First-principles data

Rh2O3(II)-type Ga$_2$O$_3$, -1.2% biaxial strain in the (001) plane; SevenNet-0 (machine-learned potential); cell volume per atom 10 Å³ per atom; vs measured: unstrained Ga2O3 (C2/m): volume 10.44 Å³/atom (273 K, diffraction)